Calculated properties

Al2Si2O7 (C2/c, No. 15) by TPSS → calculated bandgap 5.38 eV
Mg7ZnO8 (P2/m, No. 10), strained +3.6% in shear between [100] and [010] by PET-OMat-S (machine-learned potential) → strain energy 4.471 meV atom⁻¹, shear component of the stress tensor 4.132 GPa
GaAlP2 (R3m, No. 160) by PBE → cell length a 3.884 Å, lattice parameter c 19.49 Å, calculated density 3.105 g/cm3, mean NN distance 2.317 Å, minimum first-shell distance around P 2.230 Å, d_max from P to its first coordination shell 2.409 Å
3C-SiC by optB88-vdW (remark: doubtful: it includes the strain energy of another functional's geometry) → enthalpy of formation -0.27 eV atom⁻¹; vs lab value: formation enthalpy = -62.7 kJ/mol (3C, 298 K)
hexagonal close-packed Ti, +1.5% strain applied along the [1-100] axis by PET-OMAD-S (machine-learned potential) → lowest zone-centre optic mode frequency (negative when imaginary) 114.4 cm-1
ThAl (Cmcm, No. 63), under uniaxial strain of +3.6% in the [100] direction, other dimensions fixed by AM05 → electronic DOS in a window of about ±0.2 eV centered on the Fermi energy 1.016 states/eV per atom, mean Fermi velocity ⟨vF⟩ 3.470 10⁵ m/s, strain energy 9.429 meV atom⁻¹, σ_uniaxial (tensile > 0) 3.427 GPa
IrCuAl4 (P4/mmm, No. 123) by PBE → electronic DOS in a window of about ±0.2 eV centered on the Fermi energy 0.410 states/eV per atom
La2ScAlO6 (C2/m, No. 12) by r2SCAN → cell length a 9.580 Å, b 5.528 Å, lattice parameter c 5.578 Å, calculated density 6.128 g/cm3, mean NN distance 2.025 Å, angle β between the conventional lattice vectors a and c 125.1 °
CuP2 (P2_1/c, No. 14) by PET-OMAD-S+D3(BJ) (machine-learned potential) → volume per atom 15.0 A^3/atom; vs lab value: volume = 16.14 Å³/atom (diffraction)
YHfRu2 (P4/mmm, No. 123) by PET-MAD-S 1.6 (machine-learned potential) → enthalpy of formation -0.64 eV atom⁻¹
PtPdSi (P-62m, No. 189), (0001) biaxial strain, ε = -1% by SevenNet-l3i5 (machine-learned potential) → strain energy 1.642 meV atom⁻¹, average in-plane stress (tensile positive) -1.805 GPa
VPtS4 (P2/m, No. 10), at 0.5 GPa by PBE+D3(BJ) → magnetic moment 0.18 Bohr magnetons per atom